DFT results

Compound; Space group; Case; Functional; Remark; Result; observed
fluorite-type cobalt disilicide; -; -; PBEsol; -; V/N 12 A^3/atom; volume = 12.87 Å³/atom (diffraction)
NiCu4 intermetallic; C2/m, no. 12; (100) facet, 3.6 Å thin film; PW91; doubtful: it includes the strain energy of another functional's geometry; specific surface energy 2.1 J m⁻²; -
galena (PbS); Fm-3m; (001) surface, 6.0 Å film; r2SCAN; -; electron affinity 2.5 eV; PbS (Fm-3m): electron affinity = 4.6 eV (300 K)
Ti2PtAu intermetallic; P4/mmm, no. 123; -; LDA; -; density of states within about 0.4 eV of the Fermi energy 1.107 states/eV per atom; -
NiW; -; (110) film, about 9 Å thick, with Mn for the outermost W; PBEsol; -; E_vac − EF 4.4 eV; -
Au2CuSn3; R-3c; -; PBEsol; -; V/N 21 A^3/atom; -
ordered Mg0.75Zn0.25Se; P-43m, no. 215; -; PBE; -; "mass per unit volume 3.617 g/cc; average nearest-neighbour interatomic distance 2.538 Å; unit-cell edge length a 5.930 Å; Zn–neighbour distance averaged over the 4 closest atoms 2.508 Å; Mg–neighbour distance averaged over the 4 closest atoms 2.588 Å"; -
Mo4S3Te5; -; sheet; PBEsol; -; "unit-cell edge length a 3.293 Å; cell length b 6.003 Å; out-of-plane distance between the outermost atoms 10.94 Å"; -
chalcopyrite copper aluminum sulfide(110) surface; I-42d, no. 122; 3.8 Å thin film; PBE+D3; doubtful: it includes the strain energy of another functional's geometry; specific surface energy 0.6 J m⁻²; -
Sb4SeTe5; -; Si substituting for Sb (next to 2 Se and 4 Te) in a sheet, 1 in 8; PBE; -; "unit-cell edge length a 4.227 Å; cell length b 7.312 Å; out-of-plane distance between the outermost atoms 7.435 Å; average nearest-neighbor distance at the 6-coordinate dopant site 2.868 Å; relative change in area per atom -1.948 %"; -
barium silver titanium sulfide (BaAg2TiS4); I222, no. 23; (010) facet, 3.5 Å thin film; rev-vdW-DF2; -; calculated band gap 1.6 eV; -
ordered GaAs0.5Sb0.5(11-20) surface; P3m1, no. 156; 6.2 Å thin film; r2SCAN; -; "average nearest-neighbour interatomic distance 2.488 Å; slab thickness between the outermost nuclei 4.843 Å; minimum distance between any two atoms 2.411 Å"; -
MgNSe3; R-3, no. 148; -; PBEsol+D3(BJ); -; density of states within about 0.2 eV of the Fermi energy 0.166 states/eV per atom; -
CsCl-type CuY(110) surface; -; 7.3 Å thin film; r2SCAN; -; E_vac − EF 3.2 eV; -
rock-salt yttrium monoselenide; -; neutral V_Y defect, 32-atom simulation cell; PBEsol; -; density of states within about 0.4 eV of the Fermi energy 0.441 states/eV per atom; -
W3Ge2Si4; I4/mmm; -; WC; doubtful: it includes the strain energy of another functional's geometry; ΔHf -0.2 eV atom⁻¹; -
epsilon-indium(III) sulfide(0001) surface; -; 8.9 Å thin film; PET-MAD-S 1.6 (machine-learned potential); -; specific surface energy 0.1 J m⁻²; -
AlGa10SbP12; P1, no. 1; -; revPBE; doubtful; CBM effective mass 0.55 mₑ; -
thorium titanium boride (ThTiB4); Cmmm, no. 65; Lu_Th defect, site fraction 1/4; PBEsol; -; density of states within about 0.4 eV of the Fermi energy 0.359 states/eV per atom; -
lanthanum lutetium oxide (La3LuO6); P3m1, no. 156; -; HSE06@PBE; -; calculated band gap 5.8 eV; -
SrPtIn2 intermetallic; Cmcm, no. 63; (001) facet, 11.8 Å thin film; PBEsol; -; "average nearest-neighbour interatomic distance 2.832 Å; slab thickness between the outermost nuclei 10.85 Å; minimum distance between any two atoms 2.732 Å"; -
β-MoSi2; P6222; Sn substituting for Mo, 1 in 9; r2SCAN; -; "unit-cell edge length a 4.652 Å; unit-cell parameter c 6.616 Å; average nearest-neighbor distance at the 10-coordinate dopant site 2.745 Å; relative change in mean atomic volume 3.808 %"; -
ordered In1.5Al0.5O3; Cm, no. 8; -; r2SCAN+D4; -; directional harmonic mean hole mass ⟨1/mh*⟩⁻¹ 1.492 mₑ; -
cobalt nickel silicide (CoNiSi4); P4/mmm, no. 123; -; revPBE; -; density of states within about 0.2 eV of the Fermi energy 0.186 states/eV per atom; -